First-principles data

Crystal & Symmetry & measured & Method & Remark & Result \\
\hline
CuGe$_2$As$_3$ & Imm2, orthorhombic & - & PET-OMAD-S (machine-learned potential) & - & Voigt–Reuss–Hill shear modulus 29.58 GPa; E$_{VRH}$ 77.52 GPa; Poisson's ratio (Voigt–Reuss–Hill average) 0.310; polycrystalline longitudinal sound velocity 4.426 km s⁻¹; speed of sound (shear waves, polycrystal) 2.320 km s⁻¹; θ$_D$ from elastic constants 276.4 K \\
Sc4Zr5 & I4/mmm & - & PET-OMAD-S (machine-learned potential) & - & Voigt–Reuss–Hill shear modulus 26.15 GPa; E$_{VRH}$ 69.20 GPa; stiffness matrix element C11 106.3 GPa; stiffness matrix element C12 34.83 GPa; stiffness matrix element C13 56.28 GPa; stiffness matrix element C33 79.47 GPa \\
Fe$_2$Co$_4$Ni$_3$Pd & P1, triclinic & - & EAM (force field) & - & Voigt–Reuss–Hill shear modulus 55.83 GPa; E$_{VRH}$ 150.0 GPa; maximum zone-centre phonon frequency ω$_{max}$ of the modelled cell 295.9 1/cm; ΔH$_{mix}$ relative to FeCo$_2$Ni$_2$ (C2/m) and FeCo$_2$Pd$_2$ (C2/m) 13.64 meV/atom; Poisson's ratio (Voigt–Reuss–Hill average) 0.344; polycrystalline longitudinal sound velocity 5.093 km s⁻¹ \\
Si$_2$Ge$_3$C$_3$ & Cm, monoclinic & - & r2SCAN & - & Voigt–Reuss–Hill shear modulus 123.1 GPa; E$_{VRH}$ 290.8 GPa; ΔH$_{mix}$ relative to Si$_5$C$_3$ (I-42m) and Ge$_5$C$_3$ (I-42m) 50.11 meV/atom; Poisson's ratio (Voigt–Reuss–Hill average) 0.181; Vickers hardness H$_V$ from an empirical formula 18.58 GPa; polycrystalline longitudinal sound velocity 8.186 km s⁻¹ \\
RbLi2AcBi2 & C2/m & - & PBEsol & - & Voigt–Reuss–Hill shear modulus 17.67 GPa; E$_{VRH}$ 42.00 GPa; Poisson's ratio (Voigt–Reuss–Hill average) 0.189; polycrystalline longitudinal sound velocity 2.701 km s⁻¹; speed of sound (shear waves, polycrystal) 1.673 km s⁻¹; θ$_D$ from elastic constants 171.9 K \\
Zn$_2$Sn$_2$GeO$_8$ & C2/m, monoclinic & - & MACE-MPA-0 (machine-learned potential) & - & Voigt–Reuss–Hill shear modulus 29.88 GPa; E$_{VRH}$ 76.00 GPa; Poisson's ratio (Voigt–Reuss–Hill average) 0.272; polycrystalline longitudinal sound velocity 4.226 km s⁻¹; speed of sound (shear waves, polycrystal) 2.366 km s⁻¹; θ$_D$ from elastic constants 328.4 K \\
Y$_2$O$_3$ & C2/m, monoclinic & Y2O3 (Ia-3): shear modulus = 65.9 GPa (ceramic, dynamic elastic sphere resonance), Poisson's ratio = 0.295 (293 K), transverse speed of sound = 3.67 km/s (polycrystal, 99.99% dense, ultrasonic pulse-echo), Debye temperature = 451 K; Y2O3 (cubic, Ia-3): Young's modulus = 173 GPa, longitudinal speed of sound = 6.66 km/s (polycrystal, 298 K, resonance) & PET-MAD-S 1.6 (machine-learned potential) & - & Voigt–Reuss–Hill shear modulus 46.49 GPa; E$_{VRH}$ 125.8 GPa; Poisson's ratio (Voigt–Reuss–Hill average) 0.353; polycrystalline longitudinal sound velocity 6.089 km s⁻¹; speed of sound (shear waves, polycrystal) 2.902 km s⁻¹; θ$_D$ from elastic constants 407.3 K \\
Ga$_5$AlN$_5$As & P3, trigonal & - & PBEsol & - & Voigt–Reuss–Hill shear modulus 87.95 GPa; E$_{VRH}$ 222.4 GPa; stiffness matrix element C11 281.7 GPa; stiffness matrix element C12 103.4 GPa \\
NbNi$_5$ & F-43m, cubic & - & MACE-MPA-0 (machine-learned potential) & - & Voigt–Reuss–Hill shear modulus 105.6 GPa; E$_{VRH}$ 275.3 GPa; stiffness matrix element C11 360.7 GPa; stiffness matrix element C12 170.3 GPa; stiffness matrix element C44 113.1 GPa; Poisson's ratio (Voigt–Reuss–Hill average) 0.304 \\
Ca$_4$FeNi$_2$C$_5$ & C2/m, monoclinic & - & r2SCAN & not the ground state; doubtful & Voigt–Reuss–Hill shear modulus 33.51 GPa; E$_{VRH}$ 88.09 GPa; Poisson's ratio (Voigt–Reuss–Hill average) 0.315; polycrystalline longitudinal sound velocity 6.028 km s⁻¹; speed of sound (shear waves, polycrystal) 3.135 km s⁻¹; θ$_D$ from elastic constants 414.7 K \\
KLi2LuSb2 & P-3m1 & - & PET-OMAD-S (machine-learned potential) & - & Voigt–Reuss–Hill shear modulus 18.50 GPa; E$_{VRH}$ 44.46 GPa; stiffness matrix element C11 68.17 GPa; stiffness matrix element C12 14.93 GPa; stiffness matrix element C13 11.07 GPa; stiffness matrix element C33 30.32 GPa \\
BaPbHgO$_2$Br$_2$ & Cm, monoclinic & - & PBEsol & - & Voigt–Reuss–Hill shear modulus 14.69 GPa; E$_{VRH}$ 38.68 GPa; Poisson's ratio (Voigt–Reuss–Hill average) 0.316; polycrystalline longitudinal sound velocity 2.753 km s⁻¹; speed of sound (shear waves, polycrystal) 1.428 km s⁻¹ \\
ordered Sr$_2$Si$_{0.5}$Ge$_{0.5}$O$_4$ & F222, orthorhombic & - & MACE-MPA-0 (machine-learned potential) & - & Voigt–Reuss–Hill shear modulus 33.70 GPa; E$_{VRH}$ 88.87 GPa; maximum zone-centre phonon frequency ω$_{max}$ of the modelled cell 850.0 1/cm; ΔH$_{mix}$ relative to Sr$_2$GeO$_4$ (Fddd) and Sr$_2$SiO$_4$ (Fddd) 2.555 meV/atom; Poisson's ratio (Voigt–Reuss–Hill average) 0.319; polycrystalline longitudinal sound velocity 5.462 km s⁻¹ \\
Co2NiCu2 & I4mm & - & MACE-MPA-0 (machine-learned potential) & - & Voigt–Reuss–Hill shear modulus 79.08 GPa; E$_{VRH}$ 205.9 GPa; stiffness matrix element C11 298.5 GPa; stiffness matrix element C12 80.09 GPa; stiffness matrix element C13 135.4 GPa; stiffness matrix element C33 260.1 GPa \\
ZnInSn & F-43m & - & PBEsol & - & Voigt–Reuss–Hill shear modulus 3.36 GPa; E$_{VRH}$ 9.88 GPa; stiffness matrix element C11 72.18 GPa; stiffness matrix element C12 44.13 GPa; stiffness matrix element C44 0.50 GPa; Poisson's ratio (Voigt–Reuss–Hill average) 0.469 \\
Hf$_4$CuAg$_3$Ge$_8$ & I-42m, tetragonal & - & PET-OMAD-S (machine-learned potential) & - & Voigt–Reuss–Hill shear modulus 58.50 GPa; E$_{VRH}$ 150.8 GPa; maximum zone-centre phonon frequency ω$_{max}$ of the modelled cell 229.6 1/cm; ΔH$_{mix}$ relative to HfCuGe$_2$ (P4/nmm) and HfAgGe$_2$ (P4/nmm) 12.75 meV/atom; Poisson's ratio (Voigt–Reuss–Hill average) 0.289; polycrystalline longitudinal sound velocity 4.376 km s⁻¹ \\
La$_6$In$_2$N & Fm-3m, cubic & - & PET-OMat-S (machine-learned potential) & - & Voigt–Reuss–Hill shear modulus 19.38 GPa; E$_{VRH}$ 49.96 GPa; stiffness matrix element C11 58.70 GPa; stiffness matrix element C12 29.90 GPa; stiffness matrix element C44 23.64 GPa; Poisson's ratio (Voigt–Reuss–Hill average) 0.289 \\
Cu$_4$Al$_3$ & R-3, rhombohedral & - & PET-OMat-S (machine-learned potential) & - & Voigt–Reuss–Hill shear modulus 26.01 GPa; E$_{VRH}$ 72.84 GPa; stiffness matrix element C11 203.4 GPa; stiffness matrix element C12 92.98 GPa; stiffness matrix element C13 67.35 GPa; stiffness matrix element C33 232.8 GPa \\
ordered La$_2$Ni$_3$PtSi$_{0.5}$Ge$_{3.5}$ & I-42m, tetragonal & - & SevenNet-0 (machine-learned potential) & - & Voigt–Reuss–Hill shear modulus 28.61 GPa; E$_{VRH}$ 79.38 GPa; maximum zone-centre phonon frequency ω$_{max}$ of the modelled cell 292.6 1/cm; ΔH$_{mix}$ relative to La$_2$Ni$_3$PtGe$_4$ (P-4m2) and La$_2$Ni$_3$PtSi$_4$ (P-4m2) 3.812 meV/atom; Poisson's ratio (Voigt–Reuss–Hill average) 0.387; polycrystalline longitudinal sound velocity 4.258 km s⁻¹ \\
HfZr3Si8 & Cm & - & PET-OMAD-S (machine-learned potential) & - & Voigt–Reuss–Hill shear modulus 93.09 GPa; E$_{VRH}$ 224.7 GPa; maximum zone-centre phonon frequency ω$_{max}$ of the modelled cell 436.9 1/cm; ΔH$_{mix}$ relative to HfSi$_2$ (Cmcm) and ZrSi$_2$ (Cmcm) 0.075 meV/atom; Poisson's ratio (Voigt–Reuss–Hill average) 0.207; polycrystalline longitudinal sound velocity 6.602 km s⁻¹ \\
RuCo$_4$NiCu$_2$ & Immm, orthorhombic & - & SevenNet-l3i5 (machine-learned potential) & - & Voigt–Reuss–Hill shear modulus 75.95 GPa; E$_{VRH}$ 205.1 GPa; maximum zone-centre phonon frequency ω$_{max}$ of the modelled cell 295.5 1/cm; Poisson's ratio (Voigt–Reuss–Hill average) 0.350; polycrystalline longitudinal sound velocity 5.912 km s⁻¹; speed of sound (shear waves, polycrystal) 2.836 km s⁻¹ \\
ordered MnAl$_{0.25}$Ga$_{0.75}$Ge & I4mm, tetragonal & - & r2SCAN & doubtful: the result may have an error that comes from the set-up or the analysis & Voigt–Reuss–Hill shear modulus 60.44 GPa; E$_{VRH}$ 127.7 GPa \\
ordered Ta$_{0.5}$Nb$_{2.5}$S$_4$ & Pm, monoclinic & - & PET-MAD-S 1.6 (machine-learned potential) & - & Voigt–Reuss–Hill shear modulus 54.41 GPa; E$_{VRH}$ 135.1 GPa; maximum zone-centre phonon frequency ω$_{max}$ of the modelled cell 393.7 1/cm; ΔH$_{mix}$ relative to Nb$_3$S$_4$ (P63/m) and Ta$_3$S$_4$ (P63/m) -1.066 meV/atom; Poisson's ratio (Voigt–Reuss–Hill average) 0.241; polycrystalline longitudinal sound velocity 5.388 km s⁻¹ \\
Hf3Rh2NiGa3 & P-62m & - & PET-OMat-S (machine-learned potential) & - & Voigt–Reuss–Hill shear modulus 63.39 GPa; E$_{VRH}$ 166.2 GPa; stiffness matrix element C11 223.4 GPa; stiffness matrix element C12 94.47 GPa; stiffness matrix element C13 125.2 GPa; stiffness matrix element C33 181.2 GPa \\
Rb$_4$PtAs$_2$ & R-3m, rhombohedral & - & PET-OMat-S (machine-learned potential) & - & Voigt–Reuss–Hill shear modulus 6.08 GPa; E$_{VRH}$ 15.90 GPa; stiffness matrix element C11 23.50 GPa; stiffness matrix element C12 10.46 GPa; stiffness matrix element C13 7.43 GPa; stiffness matrix element C33 26.92 GPa \\
Ba$_2$Sr$_4$N$_3$H$_3$ & C2/m, monoclinic & - & PET-OMAD-S (machine-learned potential) & - & Voigt–Reuss–Hill shear modulus 18.85 GPa; E$_{VRH}$ 47.06 GPa; maximum zone-centre phonon frequency ω$_{max}$ of the modelled cell 751.1 1/cm; ΔH$_{mix}$ relative to Ba$_2$NH (P-3m1) and Sr$_2$NH (P-3m1) 3.785 meV/atom; Poisson's ratio (Voigt–Reuss–Hill average) 0.248; polycrystalline longitudinal sound velocity 3.494 km s⁻¹ \\
Ag$_2$Cu$_5$ & I4/mmm, tetragonal & - & MACE-MPA-0 (machine-learned potential) & - & Voigt–Reuss–Hill shear modulus 30.92 GPa; E$_{VRH}$ 84.85 GPa; stiffness matrix element C11 154.0 GPa; stiffness matrix element C12 70.79 GPa; stiffness matrix element C13 106.4 GPa; stiffness matrix element C33 118.5 GPa \\
MgSc$_2$In & C2/m, monoclinic & - & PET-MAD-S 1.6 (machine-learned potential) & - & Voigt–Reuss–Hill shear modulus 35.65 GPa; E$_{VRH}$ 89.39 GPa; Poisson's ratio (Voigt–Reuss–Hill average) 0.254; polycrystalline longitudinal sound velocity 5.060 km s⁻¹; speed of sound (shear waves, polycrystal) 2.907 km s⁻¹; θ$_D$ from elastic constants 340.3 K \\
Ta$_5$Rh$_4$Pt & P4/mmm, tetragonal & - & MACE-MPA-0 (machine-learned potential) & - & Voigt–Reuss–Hill shear modulus 78.39 GPa; E$_{VRH}$ 212.0 GPa; stiffness matrix element C11 372.9 GPa; stiffness matrix element C12 157.9 GPa; stiffness matrix element C13 172.2 GPa; stiffness matrix element C33 404.4 GPa \\
Li5Sc3 & Cmmm & - & PET-OMAD-S (machine-learned potential) & - & Voigt–Reuss–Hill shear modulus 12.19 GPa; E$_{VRH}$ 31.91 GPa; Poisson's ratio (Voigt–Reuss–Hill average) 0.309; polycrystalline longitudinal sound velocity 5.071 km s⁻¹; speed of sound (shear waves, polycrystal) 2.666 km s⁻¹; θ$_D$ from elastic constants 324.2 K \\
Ca2Pd3Bi & R-3m & - & PET-OMat-S (machine-learned potential) & - & Voigt–Reuss–Hill shear modulus 22.82 GPa; E$_{VRH}$ 62.11 GPa; stiffness matrix element C11 108.7 GPa; stiffness matrix element C12 45.58 GPa; stiffness matrix element C13 61.45 GPa; stiffness matrix element C33 121.8 GPa \\
RhAl$_3$ & Pnma, orthorhombic & - & PET-OMat-S (machine-learned potential) & - & Voigt–Reuss–Hill shear modulus 45.69 GPa; E$_{VRH}$ 122.1 GPa; maximum zone-centre phonon frequency ω$_{max}$ of the modelled cell 410.8 1/cm; Poisson's ratio (Voigt–Reuss–Hill average) 0.336; polycrystalline longitudinal sound velocity 6.228 km s⁻¹; speed of sound (shear waves, polycrystal) 3.097 km s⁻¹ \\